First-principles data

ReAlSi (I4mm, #107), temperature: 300, grain: 20; r2SCAN+rVV10; lattice thermal conductivity along the most conductive direction at 300 K (BTE, r2SCAN): 25.60 W/mK; isotropic average of the lattice thermal conductivity tensor at 300 K without isotopic disorder (phonon Boltzmann equation, r2SCAN meta-GGA): 25.33 W/mK; 4-phonon to total scattering rate ratio for heat-carrying modes (phonon BTE, r2SCAN, 300 K): 2.2 %; cutoff MFP giving half of the total lattice thermal conductivity at 300 K by the BTE with the r2SCAN meta-GGA: 69.7 nm; κ_L along a at 300 K (BTE, r2SCAN): 25.60 W/mK; lattice thermal conductivity along the b axis at 300 K (BTE, r2SCAN): 25.60 W/mK
Nb3TeBr3Cl4 (P3m1, #156); r2SCAN+D4; theoretical direct band gap: 0.84 eV
Bi4Nb20O13 (P4/mmm); DFT-r2SCAN; formation energy: -1.5 eV per atom
Ba2ZrTe2Se2 (Pbam, #55), temperature: 300; derived from AMSET without the carriers' screening of phonons (r2SCAN's bands fitted to HSE06's, with spin-orbit coupling), and from the phonons' Boltzmann equation (r2SCAN+rVV10); peak n-type ZT at 900 K with the lattice thermal conductivity scaled from 300 K: 0.55
(10-12) La5Ge3N surface (P63/mcm, #193); DFT-r2SCAN; work function: 2.2 eV
TlAlO2 (R32, #155); DFT-HSE06; theoretical direct band gap: 3.71 eV; theoretical band gap with SOC: 3.07 eV
LiPt2Al4 (R-3m, #166); DFT-r2SCAN; net magnetic moment μ: 0.0 μB/atom
Mg2AsI6Br (P-1), (1-12) surface; DFT-r2SCAN; surface energy σ: 0.1 J m⁻²
PbThTe3 (Fddd), temperature: 300; Boltzmann equation in r2SCAN; BTE-calculated mean phonon thermal conductivity κ_ph at 300 K using the r²SCAN functional: 0.64 W/mK; κ_lat along the lowest-conductivity axis (T = 300 K, BTE, r²SCAN): 0.48 W/mK; Wigner coherence term as a fraction of the total lattice thermal conductivity at 300 K (r2SCAN, Boltzmann transport): 15.47 %
Mg4VO5 (R-3m), temperature: 300; r2SCAN+U (remark: without scattering by spins); phonon thermal conductivity κ_ph in the direction where it is highest, from the Boltzmann equation with r2SCAN+U at 300 K: 31.35 W/mK; directionally averaged isotopically pure lattice thermal conductivity κ_lat at 300 K from the Boltzmann transport equation with r²SCAN+U: 29.88 W/mK; κ_L along a at 300 K (BTE, r2SCAN+U): 31.35 W/mK; r2SCAN+U phonon thermal conductivity in the b direction at 300 K from the Boltzmann transport equation: 31.35 W/mK; κ_L along c at 300 K (r2SCAN+U, phonon BTE): 19.20 W/mK
FeCr2Te4 (C2/m); DFT-r2SCAN; formation energy: -0.3 eV per atom
CsAu (Fm-3m, #225); HSE06 with spin-orbit coupling where it matters, averaged at 300 K; average hole effective mass (HSE06): 0.52 mₑ
(21-37) Nb3Mo4 surface (R-3m, #166); DFT-r2SCAN; surface energy σ: 3.0 J m⁻²
Bi4CuSnIr7Se11 (R3, #146), temperature: 300; Boltzmann equation in PET-MAD, on a structure that the potential relaxed and DFT didn't; mean lattice thermal conductivity κ_L at 300 K (BTE, machine learning potential): 0.84 W/mK; highest principal lattice thermal conductivity at 300 K from the Peierls–Boltzmann equation with a machine-learned force field: 1.03 W/mK; lattice thermal conductivity along the least conductive direction at 300 K (BTE, machine-learned potential): 0.74 W/mK; highest-to-lowest directional ratio of lattice thermal conductivity κ_l at 300 K obtained by solving the BTE with a machine learning potential (MLP): 1.39; MLIP-BTE average κ_lat at 300 K with no isotope scattering: 0.85 W/mK; phonon ⟨Γ/ω⟩ at 300 K (MLIP, BTE): 4.47 %
La2NiO4 (Immm, #71); r2SCAN+U; formation energy: -3.0 eV per atom
Ag6Hg2ZrTiNb6O24 (R3, #146); r2SCANh; volume per atom: 12 A^3/atom
MoI3 (Pmmn), (011) surface; r2SCAN+rVV10; surface energy σ: 0.1 J m⁻²
SbBrCl2 (Pnma, #62); HSE06+D3; volume per atom: 29 A^3/atom
B2O3 (Imm2); DFT-r2SCAN; volume per atom: 7 A^3/atom; vs lab value: B2O3 (P3121): volume 9.05 Å³/atom (diffraction)
(01-12) YAlF6 surface (R-3, #148); DFT-r2SCAN; ionization potential (IP): 8.9 eV
ε-Hf3N2; DFT-r2SCAN; net magnetic moment μ: 0.0 μB/atom
RhPtSb (Pnma, #62); r2SCAN, intrinsic part, bands filled at 300 K; σ_SH (r2SCAN): 229 ħ/e S/cm; collinear spin Hall conductivity from r2SCAN with spins parallel to the spin current: 133 ħ/e S/cm
MgNb2O6 (R3, #146); DFT-HSE06; theoretical direct band gap: 4.96 eV; vs lab value: MgNb2O6 (Pbcn): optical gap 4.2 eV (single crystal, 15 K, optical absorption edge)
(130) TiMo2C2 surface (Cmcm, #63); DFT-r2SCAN; surface energy σ: 2.1 J m⁻²